DFT results

rock-salt NaF (Fm-3m) / PET-MAD-S 1.6 (machine-learned potential) / bulk modulus B0: 54 GPa; vs experiment: bulk modulus 49 GPa (cubic, polycrystal, 293 K)
ordered W₀.₅Mo₀.₅Si₂(100) (C2/m, No. 12), thickness t = 15.7 Å / DFT-PBEsol (remark: doubtful: it includes the strain energy of another functional's geometry) / surface energy: 2.68 J/m^2
TiGePTe₂ (R3m, No. 160) / DFT (LDA) / DOS near EF (about ±0.2 eV): 0.436 states/eV per atom
Si₃Ge₂Sn (P3m1, No. 156) / DFT-PBEsol / volume per atom: 23.1 Å³ per atom
K₂Ag₄S₃ (C2/m, No. 12) / DFT-r2SCAN / unit-cell edge length a: 17.57 angstrom / length of lattice vector b: 4.263 angstrom / unit-cell parameter c: 11.59 angstrom / density: 4.883 g cm⁻³ / mean nearest-neighbour distance: 2.679 angstrom / ∠(a, c) of the conventional cell: 108.3 °; vs experiment: a = 17.36, b = 4.296, c = 11.603 Å (powder, Guinier X-ray diffraction, on the paper's own axes)
Ti₂CrN₃(10-10) (P-3m1, No. 164), thickness t = 5.1 Å / DFT (LDA) (remark: doubtful: it includes the strain energy of another functional's geometry) / surface energy: 3.05 J/m^2
3R-NbSe₂, two-dimensional crystal, layer count 1 / rev-vdW-DF2 / energy of cleavage: 0.41 J/m^2
Ga₃P₂As(100) (I-4m2, No. 119), thickness t = 7.8 Å / DFT-PBEsol / surface energy: 0.80 J/m^2
MgPd₃N₃F₃ (Pm, No. 6) / DFT-PBEsol (remark: doubtful: it includes the strain energy of another functional's geometry) / ΔHf: -0.43 eV/atom
MgPb₃Se₄ (R-3m, No. 166), point defect Pbᵢ[0], pure-element reservoirs, 32-atom supercell / SevenNet-l3i5 (machine-learned potential) / E_form: 2.54 eV
BaMg₂Tl (Fm-3m, No. 225) / DFT-PBEsol / ΔHf: -0.15 eV/atom
HfNbAlC (P-6m2, No. 187) / DFT-r2SCAN / DOS near EF (about ±0.4 eV): 0.295 states/eV per atom
ordered Ge₁.₂₅Si₀.₇₅C (Pm, No. 6), point defect Ga_Ge (site 2 of 5), 20% Ga substitution / DFT-PBE / unit-cell edge length a: 6.201 angstrom / length of lattice vector b: 3.365 angstrom / unit-cell parameter c: 8.653 angstrom
MgSiAsP (I2₁2₁2₁, No. 24) / r2SCAN+rVV10 / longitudinal wave velocity of the polycrystalline aggregate: 6.294 km/s / transverse elastic wave velocity in the polycrystal: 3.377 km/s / Debye temperature from elastic constants: 401.2 K
ordered Sb₂Se₀.₅S₀.₅Te₂ (Pm, No. 6), two-dimensional crystal, layer count 1 / DFT-HSE06 (remark: doubtful) / ionisation energy: 5.35 eV
zincblende CdSe(110), thickness t = 13.1 Å / DFT-r2SCAN / conduction band minimum below the vacuum level: 4.48 eV; vs experiment: CdSe (P63mc): electron affinity 4.87 eV (photoemission ionisation energy minus band gap)